We ran WC on CuAu-ordered In0.5Ga0.5Sb (remark: doubtful) and found that its Hill-averaged shear modulus G_H is 19.99 GPa, its E_Hill is 52.41 GPa, its second-order elastic constant C11 is 70.15 GPa, its second-order elastic constant C12 is 33.38 GPa, its second-order elastic constant C13 is 34.84 GPa and its second-order elastic constant C33 is 69.13 GPa.
When GaZnHgSb2 (No. 10) is calculated with PBE, the average DOS within approximately ±0.2 eV of the Fermi level is 0.422 states/eV per atom.
When ReMgSr2S6 (No. 87) is calculated with r2SCAN, the net magnetic moment μ is 0.10 μB per atom.
We ran Tersoff (force field) on zinc-blende GaAs (F-43m) (-2.4% biaxial strain in the (001) plane) (remark: without LO-TO splitting) and found that its ω_max(Γ) is 367 cm-1. Experiment gives unstrained GaAs (F-43m) a highest zone-centre phonon of 269.1 cm⁻¹ (polycrystal, 295 K, micro-Raman).
When CrSr2GeO6 (No. 225) is calculated with PBEsol, the mean atomic volume is 11.0 A^3/atom.
We ran PET-OMAD-S (machine-learned potential) on TiSiC2 (No. 186) (-1.5% equibiaxial strain in (0001)) and found that its elastic strain energy is 5.561 meV/atom and its average in-plane stress (σ_xx + σ_yy)/2 (tensile > 0) is -5.351 GPa.
We ran vdW-DF-cx on Sr2MgTeO6 (No. 123) (ordered P4/mmm structure with 67% unlike-atom pairs) (remark: doubtful: it includes the strain energy of another functional's geometry) and found that its relative energy vs. Fm-3m ordering is 132.3 meV/atom.
When TaScBa2O6 (No. 25) is calculated with LDA, the average electron effective mass is 0.48 m0.